Relaxed structures from a DFT study of interstitial C in Sb2Se3 (Pnma)

They can include metastable forms and reference structures, such as a clean host or a free molecule. Learned potentials proposed many of the starting structures, and made any amorphous part.

A periodic cell (CSb24Se36, charge +2), relaxed in r2SCAN+rVV10 with forces of up to 0.20 eV/Å left:
61
Lattice="0 0 -11.609 0 -11.9659 0 -12.0115 0 0" pbc="T T T"
Sb -4.296 -8.982 -11.168
Sb -4.282 -1.017 -11.199
Sb -4.23 -4.974 -11.148
Se -10.445 -8.906 -11.03
Se -10.397 -4.978 -11.024
Se -10.656 -0.901 -10.645
Se -6.648 -8.966 -10.094
Se -6.622 -5.007 -10.128
Se -6.648 -1.024 -10.119
Sb -0.582 -10.056 -9.986
Sb -11.617 -6.9 -9.706
Sb -11.765 -3.106 -9.611
Se -3.504 -11.014 -9.368
Se -3.415 -6.985 -9.372
Se -3.441 -2.998 -9.368
C -11.313 -11.732 -9.144
Se -9.704 -11.016 -8.24
Se -9.509 -7.02 -8.056
Se -9.497 -3.098 -8.081
Sb -5.578 -6.959 -7.799
Sb -5.604 -2.965 -7.769
Se -0.401 -0.749 -7.774
Sb -5.653 -10.959 -7.679
Se -0.653 -4.988 -7.228
Se -0.709 -8.982 -7.122
Se -4.434 -8.965 -6.406
Se -4.446 -4.949 -6.405
Se -4.428 -0.978 -6.396
Sb -10.216 -5.035 -6.296
Sb -10.16 -1.095 -6.299
Sb -10.298 -9.023 -6.212
Sb -1.727 -6.937 -5.359
Se -7.593 -11.023 -5.256
Sb -1.779 -10.9 -5.254
Se -7.533 -7.019 -5.215
Se -7.558 -3.01 -5.201
Sb -1.781 -3.029 -5.221
Se -11.332 -2.914 -4.391
Se -11.356 -11.041 -4.319
Se -11.34 -7.024 -4.293
Sb -6.424 -9.008 -3.827
Sb -6.391 -5.032 -3.827
Sb -6.443 -1.03 -3.817
Se -2.484 -8.991 -3.52
Se -2.448 -4.91 -3.492
Se -2.482 -1.015 -3.407
Se -8.579 -9.01 -2.254
Se -8.553 -4.995 -2.267
Se -8.596 -1 -2.217
Sb -0.187 -8.883 -2.11
Sb -0.235 -1.055 -2.034
Sb -0.204 -4.932 -1.891
Se -5.359 -7.009 -1.578
Se -5.385 -10.975 -1.482
Se -5.373 -3.003 -1.515
Se -1.484 -10.955 -0.74
Se -1.474 -6.938 -0.728
Se -1.443 -2.993 -0.558
Sb -7.724 -6.985 -0.484
Sb -7.756 -10.994 -0.412
Sb -7.726 -3.017 -0.417

A periodic cell (CSb24Se36, charge +4), relaxed in r2SCAN+rVV10:
61
Lattice="0 0 -11.609 0 -11.9659 0 -12.0115 0 0" pbc="T T T"
Sb -4.416 -9.106 -11.288
Sb -4.4 -4.915 -11.273
Se -10.482 -1.078 -11.038
Sb -4.162 -1.032 -11.015
Se -10.564 -8.979 -10.937
Se -10.581 -5.12 -10.947
C -1.618 -7 -10.418
Se -6.689 -8.975 -10.079
Se -6.69 -5.034 -10.098
Se -6.615 -1.036 -10.11
Sb -11.745 -11.013 -9.722
Sb -11.745 -3.088 -9.703
Se -3.457 -10.976 -9.367
Sb -11.592 -7.051 -9.413
Se -3.451 -3.039 -9.348
Se -2.96 -6.899 -9.24
Se -9.512 -11.062 -8.137
Se -9.513 -3.006 -8.125
Se -9.362 -7.037 -8.006
Sb -5.661 -10.931 -7.804
Sb -5.654 -3.011 -7.787
Se -0.585 -8.946 -7.452
Se -0.562 -5.123 -7.451
Sb -6.02 -6.957 -7.275
Se -0.682 -1.037 -7.154
Se -4.423 -8.883 -6.546
Se -4.451 -5.025 -6.451
Sb -10.173 -1.05 -6.436
Se -4.48 -0.988 -6.443
Sb -10.253 -9.048 -6.284
Sb -10.237 -5.048 -6.275
Sb -1.741 -6.998 -5.362
Sb -1.805 -11.066 -5.325
Sb -1.801 -2.935 -5.293
Se -7.514 -11.004 -5.203
Se -7.528 -3.042 -5.2
Se -7.58 -7.048 -5.058
Se -11.327 -7.027 -4.373
Se -11.42 -10.912 -4.252
Se -11.405 -3.113 -4.253
Sb -6.327 -1.044 -3.979
Sb -6.371 -9.088 -3.663
Sb -6.377 -4.957 -3.675
Se -2.525 -8.947 -3.535
Se -2.511 -5.084 -3.509
Se -2.49 -1.012 -3.536
Sb -0.228 -9.141 -2.25
Se -8.57 -9.036 -2.217
Se -8.583 -5 -2.221
Sb -0.207 -4.842 -2.236
Se -8.422 -1.014 -2.231
Sb -0.196 -0.997 -1.87
Se -5.465 -7.007 -1.507
Se -5.34 -3.066 -1.473
Se -5.341 -10.962 -1.427
Se -1.483 -10.973 -0.701
Se -1.472 -2.993 -0.716
Se -1.756 -6.981 -0.623
Sb -7.778 -11.054 -0.371
Sb -7.813 -7.018 -0.358
Sb -7.763 -3.007 -0.398

A periodic cell (CSb24Se36), relaxed in r2SCAN+rVV10 with forces of up to 0.18 eV/Å left:
61
Lattice="0 0 -11.609 0 -11.9659 0 -12.0115 0 0" pbc="T T T"
Sb -4.251 -8.87 -11.289
Sb -4.253 -5.009 -11.058
Se -10.428 -8.955 -10.963
Se -10.466 -4.973 -10.971
Se -10.476 -0.995 -10.988
C -5.651 -0.193 -10.528
Se -6.663 -8.846 -10.25
Se -6.637 -5.032 -10.067
Sb -11.661 -10.95 -9.65
Se -4.175 -11.145 -9.602
Sb -11.672 -6.977 -9.642
Sb -11.694 -2.966 -9.644
Se -3.507 -2.858 -9.502
Se -6.958 -1.142 -9.453
Se -3.407 -7.02 -9.347
Se -9.511 -6.946 -8.058
Se -9.541 -2.977 -8.063
Se -9.519 -10.912 -8.048
Sb -5.656 -2.907 -7.867
Sb -5.574 -7.005 -7.692
Sb -5.986 -10.912 -7.372
Se -0.663 -8.931 -7.298
Se -0.658 -4.931 -7.272
Se -0.653 -0.951 -7.304
Se -4.498 -0.89 -6.452
Se -4.395 -9.036 -6.404
Sb -10.294 -8.939 -6.254
Se -4.366 -5.138 -6.347
Sb -10.28 -0.975 -6.277
Sb -10.276 -4.994 -6.242
Sb -1.72 -10.873 -5.32
Se -7.552 -6.931 -5.259
Sb -1.735 -6.878 -5.341
Se -7.554 -2.97 -5.297
Sb -1.717 -2.93 -5.339
Se -7.593 -11.002 -5.063
Se -11.336 -10.923 -4.301
Se -11.333 -6.953 -4.317
Se -11.35 -2.927 -4.302
Sb -6.291 -4.983 -4.092
Sb -6.396 -1.076 -3.775
Sb -6.381 -8.92 -3.699
Se -2.444 -8.901 -3.516
Se -2.446 -4.928 -3.531
Se -2.474 -0.938 -3.531
Se -8.538 -4.936 -2.367
Se -8.552 -8.982 -2.247
Se -8.514 -1.024 -2.222
Sb -0.261 -8.885 -1.96
Sb -0.226 -4.949 -2.003
Sb -0.291 -0.907 -1.974
Se -5.185 -10.853 -1.789
Se -5.388 -6.924 -1.582
Se -5.385 -3.033 -1.495
Se -1.434 -2.967 -0.673
Se -1.472 -10.839 -0.599
Se -1.481 -6.889 -0.626
Sb -7.868 -3.092 -0.564
Sb -7.807 -7.006 -0.55
Sb -7.243 -11.033 -0.171
Sb -4.083 -1.153 -0.072

A periodic cell (CSb24Se36, charge +1, atomic moments summing to 0.6 μB), relaxed in r2SCAN+rVV10 with forces of up to 0.25 eV/Å left:
61
Lattice="0 0 -11.609 0 -11.9659 0 -12.0115 0 0" pbc="T T T"
Sb -4.269 -8.939 -11.23
Sb -4.234 -4.958 -11.243
Sb -4.247 -0.969 -11.208
Se -10.44 -9.024 -11.03
Se -10.416 -5.104 -10.969
Se -10.477 -1.032 -10.899
Se -6.641 -8.943 -10.169
Se -6.63 -4.965 -10.222
Se -6.625 -0.987 -10.146
Sb -11.674 -7.021 -9.769
Sb -11.662 -10.999 -9.605
Sb -11.704 -2.992 -9.467
Se -3.454 -10.93 -9.417
Se -3.456 -6.932 -9.438
Se -3.45 -2.991 -9.424
Se -9.441 -10.955 -8.078
Se -9.452 -3.121 -8.067
Se -9.576 -7.071 -8.03
Sb -5.628 -10.917 -7.856
Sb -5.618 -6.876 -7.857
Sb -5.622 -2.969 -7.847
Se -0.532 -1.09 -7.449
Se -0.674 -5.033 -7.192
Se -0.627 -9.243 -6.9
Se -4.442 -8.864 -6.523
Se -4.419 -4.935 -6.464
Se -4.437 -0.975 -6.533
Sb -10.183 -1.094 -6.325
Sb -10.03 -9.054 -6.201
Sb -10.264 -5.085 -6.193
C -0.875 -10.498 -5.518
Sb -1.648 -2.966 -5.408
Se -7.511 -10.974 -5.241
Se -7.508 -6.989 -5.235
Sb -1.754 -6.915 -5.178
Se -7.508 -3.002 -5.243
Sb -2.863 -10.847 -4.841
Se -11.419 -11.002 -4.476
Se -11.29 -2.966 -4.346
Se -11.332 -6.997 -4.229
Sb -6.354 -8.978 -3.854
Sb -6.331 -4.999 -3.878
Sb -6.379 -1.018 -3.848
Se -2.414 -4.886 -3.504
Se -2.475 -1.041 -3.385
Se -2.609 -8.758 -3.199
Se -8.531 -8.977 -2.314
Se -8.522 -4.963 -2.322
Se -8.548 -0.972 -2.305
Sb -0.174 -4.905 -1.969
Sb -0.225 -8.963 -1.89
Sb -0.237 -0.938 -1.859
Se -5.375 -6.968 -1.589
Se -5.368 -2.951 -1.568
Se -5.359 -10.96 -1.543
Se -1.411 -6.894 -0.629
Se -1.452 -2.931 -0.625
Sb -7.735 -10.951 -0.487
Se -1.47 -10.926 -0.547
Sb -7.748 -6.946 -0.503
Sb -7.735 -2.987 -0.499

A periodic cell (CSb24Se36, charge +3, atomic moments summing to 0.6 μB), relaxed in r2SCAN+rVV10 with forces of up to 0.13 eV/Å left:
61
Lattice="0 0 -11.609 0 -11.9659 0 -12.0115 0 0" pbc="T T T"
Sb -4.353 -9.072 -11.255
Sb -4.39 -4.91 -11.257
Se -10.558 -9.006 -10.985
Se -10.568 -5.104 -10.96
Se -10.48 -1.087 -11.039
Sb -4.165 -1.016 -11.001
C -1.596 -6.863 -10.515
Se -6.648 -8.968 -10.069
Se -6.682 -5.036 -10.072
Se -6.609 -1.024 -10.08
Sb -11.739 -11.022 -9.759
Sb -11.756 -3.073 -9.738
Sb -11.628 -7.029 -9.464
Se -3.024 -7.002 -9.389
Se -3.464 -10.97 -9.336
Se -3.452 -3.033 -9.326
Se -9.513 -11.039 -8.142
Se -9.516 -3.028 -8.131
Se -9.308 -7.041 -7.971
Sb -5.668 -10.936 -7.767
Sb -5.654 -3.01 -7.775
Se -0.612 -9.007 -7.376
Se -0.574 -5.085 -7.407
Sb -6.036 -6.956 -7.263
Se -0.669 -1.031 -7.181
Se -4.442 -8.89 -6.505
Se -4.461 -5.023 -6.434
Sb -10.176 -1.063 -6.448
Se -4.484 -0.984 -6.425
Sb -10.245 -9.033 -6.304
Sb -10.226 -5.057 -6.281
Sb -1.779 -11.042 -5.353
Sb -1.718 -7.016 -5.417
Sb -1.767 -2.965 -5.331
Se -7.521 -11.005 -5.167
Se -7.535 -3.051 -5.177
Se -7.561 -7.04 -5.021
Se -11.335 -7.027 -4.361
Se -11.4 -3.087 -4.254
Se -11.418 -10.946 -4.218
Sb -6.343 -1.048 -3.932
Sb -6.36 -4.946 -3.661
Sb -6.346 -9.097 -3.646
Se -2.534 -8.96 -3.567
Se -2.503 -1.033 -3.558
Se -2.504 -5.071 -3.549
Sb -0.25 -9.151 -2.256
Se -8.555 -9.028 -2.202
Se -8.56 -5.001 -2.188
Sb -0.242 -4.876 -2.21
Se -8.442 -1.022 -2.211
Sb -0.268 -1.02 -1.955
Se -5.44 -6.998 -1.471
Se -5.344 -10.985 -1.432
Se -5.351 -3.045 -1.445
Se -1.495 -10.983 -0.699
Se -1.803 -6.949 -0.726
Se -1.495 -3.013 -0.701
Sb -7.758 -11.032 -0.366
Sb -7.766 -3.002 -0.371
Sb -7.794 -7.027 -0.334

A periodic cell (CSb24Se36, charge -2), relaxed in r2SCAN+rVV10 with forces of up to 0.17 eV/Å left:
61
Lattice="0 0 -11.609 0 -11.9659 0 -12.0115 0 0" pbc="T T T"
Sb -4.469 -9.203 -11.232
Sb -4.457 -0.73 -11.204
Se -10.523 -5.026 -10.951
Se -10.538 -1.066 -10.954
Se -10.532 -8.999 -10.949
Sb -4.179 -4.965 -10.925
Se -6.619 -4.974 -10.018
Se -6.695 -8.875 -9.875
Se -6.689 -1.072 -9.865
Sb -11.714 -11.008 -9.628
Sb -11.733 -7.003 -9.599
Sb -11.764 -3.048 -9.609
Se -3.477 -10.946 -9.27
Se -3.399 -6.926 -9.235
Se -3.429 -3.006 -9.23
Se -9.529 -10.988 -8.071
Se -9.515 -7.008 -8.081
Se -9.556 -2.994 -8.091
Sb -5.647 -10.936 -7.683
Sb -5.567 -6.93 -7.735
Sb -5.601 -2.991 -7.738
Se -0.639 -8.986 -7.285
Se -0.625 -4.975 -7.303
Se -0.655 -0.995 -7.286
Sb -10.25 -9 -6.262
Se -4.441 -8.948 -6.342
Sb -10.197 -5.008 -6.253
Sb -10.267 -1.04 -6.257
Se -4.466 -0.966 -6.348
Se -4.494 -4.956 -6.218
Sb -1.72 -10.958 -5.364
Sb -1.697 -6.933 -5.366
Sb -1.716 -3.029 -5.38
Se -7.559 -10.996 -5.172
Se -7.699 -6.938 -5.224
Se -7.733 -3.095 -5.219
Se -11.351 -10.973 -4.31
Se -11.326 -6.978 -4.323
Se -11.33 -3.005 -4.334
Sb -6.494 -5.006 -3.93
Sb -6.373 -8.975 -3.794
Sb -6.364 -1.034 -3.781
Se -2.43 -8.913 -3.569
Se -2.444 -1.043 -3.589
Se -2.463 -4.984 -3.539
Se -4.935 -10.986 -2.416
Se -8.612 -4.991 -2.185
Se -8.446 -9.101 -2.089
Se -8.439 -0.866 -2.086
Sb -0.31 -8.923 -1.963
Sb -0.328 -0.981 -1.963
Sb -0.31 -4.954 -1.94
Se -5.382 -7.036 -1.487
Se -5.379 -2.926 -1.477
C -5.536 -10.957 -0.594
Se -1.543 -10.932 -0.635
Se -1.546 -6.939 -0.627
Se -1.56 -2.962 -0.634
Sb -7.736 -6.985 -0.439
Sb -7.73 -3.002 -0.434
Sb -7.666 -10.974 -0.117

A periodic cell (CSb24Se36, charge -1, atomic moments summing to 0.6 μB), relaxed in r2SCAN+rVV10:
61
Lattice="0 0 -11.609 0 -11.9659 0 -12.0115 0 0" pbc="T T T"
Sb -4.44 -9.193 -11.204
Sb -4.438 -0.76 -11.156
Se -10.529 -9.002 -10.952
Se -10.504 -5.027 -10.96
Sb -4.178 -4.965 -10.958
Se -10.521 -1.059 -10.96
Se -6.617 -4.986 -10.053
Se -6.7 -8.896 -9.911
Se -6.703 -1.041 -9.886
Sb -11.707 -11.011 -9.62
Sb -11.721 -7.004 -9.61
Sb -11.73 -3.038 -9.623
Se -3.481 -10.94 -9.259
Se -3.446 -2.991 -9.257
Se -3.418 -6.929 -9.249
Se -9.527 -10.995 -8.064
Se -9.522 -7.003 -8.067
Se -9.54 -3.007 -8.075
Sb -5.668 -10.932 -7.682
Sb -5.58 -6.921 -7.742
Sb -5.614 -2.985 -7.735
Se -0.645 -8.981 -7.286
Se -0.635 -4.982 -7.295
Se -0.651 -0.995 -7.281
Se -4.468 -0.966 -6.362
Sb -10.262 -9.005 -6.261
Se -4.47 -8.931 -6.327
Se -4.483 -4.941 -6.256
Sb -10.27 -1.039 -6.251
Sb -10.241 -5.012 -6.248
Sb -1.717 -10.956 -5.356
Sb -1.708 -6.934 -5.351
Sb -1.715 -3.025 -5.362
Se -7.574 -11.003 -5.176
Se -7.664 -6.937 -5.173
Se -7.675 -3.097 -5.186
Se -11.349 -10.978 -4.309
Se -11.334 -6.983 -4.317
Se -11.335 -3.004 -4.318
Sb -6.433 -5.004 -3.869
Sb -6.419 -8.969 -3.813
Sb -6.384 -1.042 -3.809
Se -2.439 -8.918 -3.561
Se -2.457 -1.037 -3.573
Se -2.47 -4.981 -3.531
Se -4.931 -10.962 -2.407
Se -8.577 -4.981 -2.191
Se -8.476 -9.098 -2.112
Se -8.455 -0.883 -2.115
Sb -0.329 -0.979 -1.96
Sb -0.316 -8.933 -1.946
Sb -0.312 -4.958 -1.933
Se -5.377 -7.062 -1.509
Se -5.357 -2.904 -1.485
C -5.534 -10.956 -0.624
Se -1.544 -10.938 -0.619
Se -1.544 -6.941 -0.618
Se -1.549 -2.961 -0.624
Sb -7.729 -6.993 -0.438
Sb -7.722 -3.002 -0.445
Sb -7.688 -10.985 -0.156

A periodic cell (CSb24Se36, charge +4), relaxed in r2SCAN+rVV10 with forces of up to 0.13 eV/Å left:
61
Lattice="0 0 -11.609 0 -11.9659 0 -12.0115 0 0" pbc="T T T"
Sb -4.225 -9.075 -11.247
Sb -4.221 -5.014 -11.213
Se -10.468 -4.971 -11.096
Se -10.468 -8.99 -11.02
Sb -4.162 -1.063 -11.007
Se -10.506 -0.971 -11.032
Se -6.66 -9.025 -10.181
Se -6.682 -1.077 -10.177
Se -6.6 -5.032 -10.115
Sb -11.722 -2.976 -9.781
Sb -11.719 -10.971 -9.66
Sb -11.65 -6.939 -9.711
Se -3.457 -7.05 -9.422
Se -3.611 -11.013 -9.347
Se -3.468 -3.052 -9.322
Se -9.432 -6.93 -8.184
Se -9.506 -2.937 -8.21
Se -9.513 -10.936 -8.139
Sb -5.676 -7.005 -8.03
Sb -5.704 -2.992 -7.725
Sb -5.82 -10.978 -7.517
Se -0.63 -0.939 -7.378
Se -0.606 -8.814 -7.28
Se -0.656 -4.982 -7.348
Se -4.569 -5.069 -6.451
Sb -10.201 -4.841 -6.533
Sb -10.174 -8.967 -6.384
Se -4.61 -8.924 -6.416
Se -4.464 -0.987 -6.435
Sb -10.303 -0.934 -6.254
Sb -2.148 -6.856 -5.678
Sb -1.707 -10.836 -5.444
Sb -1.723 -2.896 -5.411
Se -7.491 -3.078 -5.212
Se -7.507 -11.047 -5.114
Se -7.705 -7.019 -5.029
Se -11.316 -10.927 -4.427
Se -11.355 -2.943 -4.382
Se -10.868 -7.005 -4.118
C -9.117 -6.449 -3.884
Sb -6.201 -4.968 -3.801
Sb -6.32 -1.112 -3.849
Se -2.302 -8.755 -3.709
Se -2.395 -5.014 -3.705
Se -2.511 -0.918 -3.631
Sb -6.277 -9.184 -3.53
Se -8.706 -5.172 -2.606
Se -8.542 -1.083 -2.277
Se -8.536 -9.078 -2.19
Sb -0.342 -0.939 -2.132
Sb -0.253 -4.943 -1.961
Sb -0.228 -8.909 -1.865
Se -5.402 -11.032 -1.575
Se -5.424 -3.117 -1.602
Se -5.375 -7.03 -1.532
Se -1.549 -10.873 -0.725
Se -1.534 -2.935 -0.727
Se -1.506 -6.909 -0.642
Sb -7.833 -11.078 -0.512
Sb -7.656 -7.156 -0.268
Sb -7.666 -2.856 -0.297

A periodic cell (CSb24Se36, charge +1, atomic moments summing to 0.5 μB), relaxed in r2SCAN+rVV10 with forces of up to 0.27 eV/Å left:
61
Lattice="0 0 -11.609 0 -11.9659 0 -12.0115 0 0" pbc="T T T"
Sb -4.254 -8.915 -11.209
Sb -4.284 -4.934 -11.223
Sb -4.255 -0.899 -11.212
Se -10.447 -9.028 -10.948
Se -10.451 -1.071 -10.942
Se -10.501 -5.066 -10.756
Se -6.657 -4.954 -10.151
Se -6.609 -8.913 -10.074
Se -6.609 -0.955 -10.1
Sb -11.626 -11.025 -9.65
Se -3.425 -10.925 -9.414
Sb -11.729 -7.126 -9.436
Se -3.459 -6.925 -9.402
Sb -11.722 -2.958 -9.427
Se -3.463 -2.956 -9.415
Se -9.491 -11.011 -8.018
Se -9.496 -7.047 -8.012
Se -9.485 -3.034 -8.008
Sb -5.618 -10.912 -7.862
Sb -5.674 -7.04 -7.907
Sb -5.657 -2.82 -7.911
Se -0.562 -5.018 -7.278
Se -0.582 -1.025 -7.265
Se -0.606 -9.042 -7.249
Se -4.171 -4.913 -6.645
Se -4.428 -8.926 -6.49
Se -4.434 -0.927 -6.484
Sb -10.226 -9.059 -6.177
Sb -10.211 -5.065 -6.158
Sb -10.21 -1.05 -6.185
Sb -1.687 -7.088 -5.412
Sb -1.66 -2.941 -5.378
Se -7.425 -6.938 -5.264
Se -7.513 -10.969 -5.244
Sb -1.742 -11.001 -5.212
Se -7.416 -3.033 -5.235
C -4.394 -4.86 -4.771
Se -11.329 -11.014 -4.272
Se -11.364 -6.984 -4.294
Se -11.337 -3.066 -4.281
Sb -6.323 -8.946 -3.948
Sb -6.307 -1.005 -3.938
Sb -6.281 -4.951 -3.709
Se -2.809 -5.016 -3.735
Se -2.456 -8.987 -3.518
Se -2.461 -1.036 -3.489
Se -8.521 -8.936 -2.343
Se -8.517 -0.968 -2.325
Se -8.862 -4.93 -2.144
Sb -0.252 -8.947 -1.908
Sb -0.251 -1.013 -1.905
Se -5.398 -2.967 -1.572
Se -5.33 -10.921 -1.503
Se -5.386 -6.95 -1.542
Sb -11.9 -4.99 -1.454
Sb -7.762 -10.948 -0.579
Se -1.48 -10.949 -0.621
Se -1.502 -6.958 -0.627
Se -1.468 -3.008 -0.606
Sb -7.805 -6.917 -0.528
Sb -7.802 -3.006 -0.509

A periodic cell (CSb24Se36), relaxed in r2SCAN+rVV10 with forces of up to 0.21 eV/Å left:
61
Lattice="0 0 -11.609 0 -11.9659 0 -12.0115 0 0" pbc="T T T"
Sb -4.229 -8.937 -11.155
Sb -4.248 -4.944 -11.174
Se -10.387 -1.479 -11.171
Sb -4.26 -0.973 -11.16
Se -10.431 -5.196 -11.007
Se -10.417 -8.956 -10.798
Se -6.625 -8.955 -10.124
Se -6.625 -4.984 -10.093
Se -6.649 -0.993 -10.106
Sb -0.227 -11.775 -10.011
Sb -11.734 -3.251 -9.857
C -10.707 -10.424 -9.677
Sb -11.765 -7.005 -9.607
Se -3.455 -2.963 -9.351
Se -3.485 -10.926 -9.339
Se -3.441 -6.964 -9.349
Se -9.562 -10.786 -8.233
Se -9.581 -6.928 -7.977
Se -9.611 -3.035 -8.037
Sb -5.662 -10.908 -7.75
Sb -5.622 -6.919 -7.785
Sb -5.64 -2.947 -7.793
Se -0.689 -8.965 -7.203
Se -0.752 -0.99 -7.185
Se -0.711 -4.955 -7.115
Se -4.461 -8.925 -6.399
Se -4.456 -4.928 -6.42
Se -4.473 -0.942 -6.427
Sb -10.366 -1.049 -6.272
Sb -10.302 -8.996 -6.228
Sb -10.265 -4.985 -6.24
Sb -1.758 -6.947 -5.353
Sb -1.778 -10.917 -5.324
Sb -1.809 -2.956 -5.32
Se -7.577 -11.006 -5.208
Se -7.539 -6.996 -5.183
Se -7.54 -3.007 -5.185
Se -11.398 -2.881 -4.273
Se -11.41 -10.952 -4.242
Se -11.42 -6.939 -4.192
Sb -6.4 -8.996 -3.85
Sb -6.376 -4.998 -3.797
Sb -6.365 -1.018 -3.84
Se -2.528 -4.951 -3.503
Se -2.568 -0.942 -3.478
Se -2.485 -8.957 -3.445
Se -8.55 -4.982 -2.253
Se -8.534 -0.995 -2.257
Se -8.552 -8.973 -2.24
Sb -0.233 -8.855 -2.101
Sb -0.315 -1.038 -2.113
Sb -0.347 -4.991 -2.002
Se -5.373 -10.959 -1.491
Se -5.327 -6.964 -1.53
Se -5.312 -2.972 -1.528
Se -1.402 -10.896 -0.625
Se -1.473 -6.954 -0.595
Se -1.549 -2.977 -0.616
Sb -7.731 -2.982 -0.471
Sb -7.739 -10.97 -0.43
Sb -7.698 -6.987 -0.445

A periodic cell (CSb24Se36), relaxed in r2SCAN+rVV10 with forces of up to 0.25 eV/Å left:
61
Lattice="0 0 -11.609 0 -11.9659 0 -12.0115 0 0" pbc="T T T"
Se -10.342 -8.502 -11.274
Sb -4.256 -9.002 -11.163
Sb -4.241 -5.03 -11.172
Sb -4.231 -1.048 -11.163
Se -10.434 -4.814 -10.944
Se -10.453 -0.948 -10.805
Se -6.626 -9.018 -10.094
Se -6.626 -5.026 -10.107
Se -6.612 -1.05 -10.107
Sb -0.3 -10.127 -10.048
Sb -11.725 -6.82 -9.872
C -10.889 -11.555 -9.593
Sb -11.772 -2.963 -9.623
Se -3.457 -11.032 -9.34
Se -3.455 -7.015 -9.35
Se -3.441 -3.029 -9.341
Se -9.648 -11.12 -8.24
Se -9.598 -6.989 -8.031
Se -9.578 -2.985 -8.005
Sb -5.645 -10.985 -7.779
Sb -5.638 -6.99 -7.79
Sb -5.618 -3.016 -7.785
Se -0.699 -4.954 -7.185
Se -0.714 -0.968 -7.156
Se -0.773 -8.989 -7.12
Se -4.456 -8.987 -6.437
Se -4.46 -5.006 -6.409
Se -4.471 -1.006 -6.393
Sb -10.368 -8.934 -6.252
Sb -10.273 -4.997 -6.286
Sb -10.305 -0.993 -6.237
Sb -1.75 -2.921 -5.354
Sb -1.788 -10.931 -5.289
Sb -1.794 -6.929 -5.303
Se -7.578 -11.047 -5.226
Se -7.523 -7.07 -5.183
Se -7.547 -3.087 -5.178
Se -11.359 -7.024 -4.303
Se -11.419 -10.955 -4.196
Se -11.402 -3.002 -4.219
Sb -6.336 -9.063 -3.87
Sb -6.398 -1.074 -3.872
Sb -6.353 -5.075 -3.806
Se -2.558 -8.924 -3.477
Se -2.508 -4.971 -3.475
Se -2.492 -0.982 -3.422
Se -8.496 -9.043 -2.278
Se -8.537 -5.039 -2.249
Se -8.552 -1.037 -2.235
Sb -0.28 -8.838 -2.109
Sb -0.215 -1.04 -2.111
Sb -0.348 -4.895 -1.961
Se -5.349 -11.02 -1.484
Se -5.29 -7.037 -1.545
Se -5.34 -3.038 -1.512
Se -1.425 -10.979 -0.662
Se -1.539 -6.926 -0.61
Se -1.47 -2.952 -0.562
Sb -7.714 -7.067 -0.491
Sb -7.73 -11.042 -0.448
Sb -7.706 -3.055 -0.432

A periodic cell (CSb24Se36, charge +1, atomic moments summing to 0.6 μB), relaxed in r2SCAN+rVV10 with forces of up to 0.52 eV/Å left:
61
Lattice="0 0 -11.609 0 -11.9659 0 -12.0115 0 0" pbc="T T T"
Sb -4.329 -1.118 -11.292
Sb -4.285 -8.976 -11.19
Sb -4.218 -5.022 -11.163
Se -10.457 -8.961 -11.023
Se -10.448 -4.969 -11.005
Se -10.446 -0.993 -10.991
Se -6.701 -1.043 -10.302
Se -6.684 -9.036 -10.208
Se -6.656 -5.024 -10.206
Sb -11.622 -10.941 -9.63
Sb -11.624 -6.963 -9.634
Sb -11.638 -2.979 -9.632
Se -3.506 -6.998 -9.427
Se -3.488 -3.025 -9.429
Se -3.497 -10.782 -9.144
Se -9.467 -10.905 -8.072
Se -9.468 -6.945 -8.074
Se -9.47 -2.958 -8.074
Sb -5.737 -6.973 -7.898
C -4.658 -10.357 -7.765
Sb -5.616 -3.151 -7.719
Sb -6.238 -11.762 -7.404
Se -0.597 -8.931 -7.315
Se -0.601 -4.938 -7.31
Se -0.592 -0.945 -7.317
Se -4.41 -8.931 -6.584
Se -4.414 -5.13 -6.515
Sb -10.228 -4.942 -6.259
Se -4.349 -1.319 -6.343
Sb -10.23 -0.967 -6.27
Sb -10.242 -8.909 -6.241
Sb -1.691 -10.916 -5.364
Sb -1.674 -6.922 -5.387
Se -7.45 -7.049 -5.255
Sb -1.67 -2.936 -5.346
Se -7.522 -3.054 -5.231
Se -7.418 -10.984 -5.134
Se -11.328 -10.925 -4.326
Se -11.316 -6.944 -4.32
Se -11.295 -2.951 -4.322
Sb -6.367 -5.064 -3.914
Sb -6.225 -8.95 -3.705
Sb -6.301 -1.142 -3.721
Se -2.496 -8.926 -3.586
Se -2.464 -4.934 -3.582
Se -2.453 -0.945 -3.555
Se -8.488 -9.002 -2.359
Se -8.503 -5.02 -2.33
Se -8.551 -1.049 -2.334
Sb -0.361 -8.911 -1.959
Sb -0.308 -4.914 -1.986
Sb -0.312 -0.905 -1.95
Se -5.386 -11.01 -1.606
Se -5.349 -7.027 -1.541
Se -5.317 -2.978 -1.528
Se -1.549 -10.891 -0.603
Se -1.525 -6.885 -0.638
Se -1.503 -2.909 -0.635
Sb -7.766 -11.025 -0.507
Sb -7.74 -7.055 -0.457
Sb -7.782 -3.039 -0.501
